PtSe2 [C2/m] by PBE+D3(BJ) -> unit-cell edge length a 6.532 Å, lattice parameter b 3.773 Å, unit-cell parameter c 4.816 Å, density ρ 9.878 g/cc, mean nearest-neighbour distance 2.526 Å, mean interatomic distance between platinum and its 6 nearest neighbouring atoms 2.526 Å; vs experiment: PtSe2 (P-3m1): density 9.53 g/cm³
Cd2Zn3S4Se [R3m] by PBE -> unit-cell edge length a 4.016 Å, unit-cell parameter c 49.66 Å
TaPtS2Se2 [P-3m1] by PBE+D3(BJ) -> unit-cell edge length a 3.511 Å, unit-cell parameter c 11.04 Å
Na3SbSeS3 [R3m], Mo substitutional on Sb (MoSb), 1-in-4 replacement by r2SCAN -> unit-cell edge length a 10.02 Å, unit-cell parameter c 6.565 Å, average nearest-neighbor distance at the 4-coordinate dopant site 2.278 Å, volume change per atom -1.107 %
CaBi2 [Cmcm] by PBEsol -> unit-cell edge length a 4.719 Å, lattice parameter b 16.77 Å, unit-cell parameter c 4.527 Å, density ρ 8.494 g/cc, mean nearest-neighbour distance 3.256 Å, closest atom–atom distance 3.178 Å; vs experiment: a = 4.696, b = 17.081, c = 4.611 Å (orthorhombic ZrSi2 type, 300 K, powder XRD, on the paper's own axes)
W [Im-3m], substitutional Mo dopant (MoW), 1-in-32 replacement by PBEsol -> unit-cell edge length a 3.152 Å, average nearest-neighbor distance at the 8-coordinate dopant site 2.727 Å, volume change per atom -0.058 %
RhAsI [P3m1], Sn substituting for As, 1 in 9 by PBE+D3(BJ) -> unit-cell edge length a 3.794 Å, average nearest-neighbor distance at the 3-coordinate dopant site 2.612 Å, volume change per atom 1.661 %
AlB2-type NbB2, C substitutional on B (CB), 25% C doping, +1.2% biaxial strain in the (0001) plane by PBEsol -> unit-cell edge length a 3.133 Å, unit-cell parameter c 3.262 Å, average nearest-neighbor distance at the 3-coordinate dopant site 1.809 Å, volume change per atom 0.235 %
ordered Sc0.5Al0.5N [P3m1], Mg substitutional on Sc (MgSc), 1-in-9 replacement by PBE -> unit-cell edge length a 3.317 Å, unit-cell parameter c 5.257 Å, average nearest-neighbor distance at the 4-coordinate dopant site 2.067 Å, volume change per atom -0.482 %
Ge2As2Te5 [P-3m1], Br substituting for Te (next to 6 Ge), 1 in 20 by rev-vdW-DF2 -> unit-cell edge length a 4.160 Å, unit-cell parameter c 16.54 Å, average nearest-neighbor distance at the 6-coordinate dopant site 3.056 Å, volume change per atom -0.147 %
AgCuNiSn [F-43m] by PBE -> unit-cell edge length a 6.269 Å, density ρ 9.405 g/cc, mean nearest-neighbour distance 2.715 Å, closest atom–atom distance 2.715 Å
Ca3GeO [Imma], Si substitutional on Ge (SiGe), 1-in-6 replacement by PBEsol -> unit-cell edge length a 6.605 Å, lattice parameter b 9.345 Å, unit-cell parameter c 6.632 Å, average nearest-neighbor distance at the 12-coordinate dopant site 3.308 Å, volume change per atom -0.123 %